Calculations on a (100)-oriented surface of Fe1 Ni3 in Pmmn, orthorhombic (film 8.0 angstroms in thickness) with DFT-PBEsol yield a net magnetization of 1.17 Bohr magnetons per atom.
Calculations on a slab cut parallel to the (001) plane of Ge1 Rh1 (t ≈ 10 Å, outermost Ge atoms replaced with Sb) with DFT-PBE yield a mean nearest-neighbour distance of 2.499 angstrom, a vertical height h between the lowest and highest atoms of 9.342 angstrom and a nearest-neighbour separation between a substitutional atom and the host film of 2.645 angstrom.
Calculations on Ca1 Cu2 Zn3 in P6/mmm, hexagonal with revPBE (remark: doubtful: it includes the strain energy of another functional's geometry) yield a ΔE_mix vs. P6/mmm CaZn5 and P6/mmm CaCu5 of -39.05 meV per atom.
With SevenNet-l3i5 (machine-learned potential), we obtain for Al1 N2 Sc1 Zr4 in P-6m2, hexagonal a B_0 of 139 GPa.
Calculations on a (110)-oriented surface of Co1 Fe2 Ni1 in P4/mmm, tetragonal (film 6.8 angstroms in thickness) with DFT (LDA) yield an E_vac − E_F of 5.13 eV.
Calculations on Al1 C1 Mo1 Nb1 in P-6m2, hexagonal with DFT-PBE yield a density of states within about 0.4 eV of the Fermi energy of 0.488 states/eV per atom.
With DFT-PBEsol, we obtain for Al1 B1 Ga1 N6 Sc3 in Cm, monoclinic a computed E_gap of 1.87 eV.
With Buckingham (force field), we obtain for the (001) surface of TiO2 in Pnma (18.1 Å film) a surface energy σ of 0.74 J/m2. Experimentally, TiO2 (rutile, P42/mnm) has a mean surface energy of 2.2 J/m² (surface enthalpy).
Calculations on Hf3Ni2Si3 in Cmcm with r2SCAN+SOC yield a density of states within about 0.4 eV of the Fermi energy of 0.447 states/eV per atom.
Calculations on the (0001) surface of α-quartz GeO2 in P3121 (11.5 Å film) with PW91 yield an ionization potential of 8.20 eV.
With DFT-PBEsol, we obtain for the (100) surface of stishovite (SiO2) in P42/mnm (4.2 Å film) a mean nearest-neighbour distance of 1.706 angstrom, a slab thickness d between the centres of the outermost atoms of 3.871 angstrom and a shortest interatomic distance of 1.700 angstrom.
With DFT-PBEsol, we obtain for a sheet of 2H-TaS2 in P63/mmc (1 layer) an E_vac − E_F of 5.94 eV. Experimentally, TaS2 (P63/mmc) has a work function of 5.6 eV.
Calculations on a (110) film of InP (about 8 Å thick, with Bi for the outermost P) with DFT-PBE yield a CBM depth below vacuum of 3.34 eV.
Calculations on antimony at the tin position (SbSn) in Mo1 S8 Sn3 in R-3m, rhombohedral (1 of 6 replaced) with DFT-PBE yield a density of states within about 0.4 eV of the Fermi energy of 0.422 states/eV per atom.
With DFT-PBE, we obtain for a neutral manganese monovacancy (VMn) in Mn1 O1 in R-3m, rhombohedral (28 atoms per supercell) a computed max. energy gap near E_F of 0.649 eV and a computed HOMO-LUMO gap of 0.000 eV. Experiment gives undoped Mn1 O1 (Fm-3m) a band gap of 3.6 eV.
Calculations on Ni in Fm-3m with WC yield a net magnetization of 0.63 Bohr magnetons per atom. As measured, it has a saturation moment per atom of 0.6 μB (bulk value).
Calculations on bromine at the tellurium position (BrTe) in Pd1 Te2 in Pa-3, cubic (3.12% Br doping) with DFT-PBE yield an a-axis lattice constant of 6.707 angstrom, a mean dopant-site bond length (CN = 4) of 3.018 angstrom and a per-atom volume change ΔV/V_0 of 0.789 %.
Calculations on Cr substituting for V in V2CP MAX phase in P63/mmc (25% Cr) with DFT-PBEsol yield an a-axis lattice constant of 3.018 angstrom, a length of lattice vector c of 10.76 angstrom, a mean dopant-site bond length (CN = 3) of 1.992 angstrom and a per-atom volume change ΔV/V_0 of -1.480 %.
With DFT-PBE, we obtain for a sheet of Pt2Pd2Se4Te3S (remark: doubtful) a CBM depth below vacuum of 3.84 eV.
Calculations on an atomically thin sheet of S1 Se2 Te1 W2 in Cm, monoclinic (2 monolayers) with HSE06@PBE (remark: doubtful) yield a CBM depth below vacuum of 3.03 eV.
With PET-MAD-S 1.6 (machine-learned potential), we obtain for Al4 As2 Ga1 P3 in Imm2, orthorhombic a shear modulus (VRH average) of 44.37 GPa, a Hill-averaged Young's modulus of 110.8 GPa, a VRH Poisson's ratio of 0.249, a hardness (Vickers, empirical estimate) of 6.700 GPa, a v_L (polycrystal) of 6.380 km s⁻¹ and a speed of sound (shear waves, polycrystal) of 3.689 km s⁻¹.
Calculations on the (11-20) surface of wurtzite SnC in P63mc (7.1 Å film, hydrogen-capped) with PBE0@PBE yield a computed direct gap E_g,dir of 4.300 eV.
Calculations on a neutral tungsten monovacancy (VW) (site 1 of 2) in ordered W0.75Mo0.25Si2 in Pmmm, orthorhombic (relative to the pure elements, supercell of 24 atoms) with DFT-r2SCAN (remark: doubtful: it includes the strain energy of another functional's geometry) yield an E_form of 3.59 eV.
With AM05, we obtain for Ge3 Mn1 Ni2 Pd3 in Amm2, orthorhombic a computed E_gap of 0.00 eV.
With DFT-PBE, we obtain for a (001)-oriented surface of scheelite-type ZrSiO4 (film 5.2 angstroms in thickness) an ionization potential of 7.37 eV.
With HSEsol, we obtain for a neutral Ba vacancy in tetragonal BaTiO3 in P4mm (30-atom cell) a computed max. energy gap near E_F of 2.565 eV, a computed HOMO-LUMO gap of 0.000 eV and a largest single-site spin moment (m_max) of 0.399 μ_B. In experiments on BaTiO3 (P4mm), the band gap is 3.2 eV (undoped).
With HSE06@PBE, we obtain for a (001)-oriented surface of Nb1 O4 Y1 in P2/c, monoclinic (film 7.9 angstroms in thickness) an ionization potential of 8.37 eV.
Calculations on a neutral molybdenum monovacancy (VMo) in Mg2 Mo1 O6 Ta1 in R3, rhombohedral (40 atoms per supercell) with DFT-PBEsol (remark: not the ground state) yield an average displacement of first-nearest-neighbor atoms away from the defect site of 0.173 angstrom and a maximum displacement of a host atom from its unrelaxed position of 0.283 angstrom.
With RPBE, we obtain for a (001) film of SnO2 (about 8 Å thick, with Hf for the outermost Sn) a CBM depth below vacuum of 3.66 eV.
Calculations on mercury at the aluminum position (HgAl) in ordered Ga1.5Al0.5O3 in R3, rhombohedral (1 of 4 replaced) with DFT-PBEsol yield a computed max. energy gap near E_F of 1.978 eV and a computed HOMO-LUMO gap of 0.000 eV. In the lab, Ga1.5Al0.5O3 (alloy, monoclinic beta, C2/m) shows a band gap of 5.15 eV (film, XPS energy loss onset).
With DFT-PBE, we obtain for indium at the tin position (InSn) in chalcopyrite-type ZnSnP2 (1 of 8 replaced) (remark: doubtful: it includes the strain energy of another functional's geometry) a substitution energy E_sub of 0.35 eV.
With DFT (LDA), we obtain for a neutral molybdenum monovacancy (VMo) in Mo1 S1 Se3 Ta1 in P3m1, trigonal (24 atoms per supercell) a density of states within about 0.4 eV of the Fermi energy of 0.687 states/eV per atom.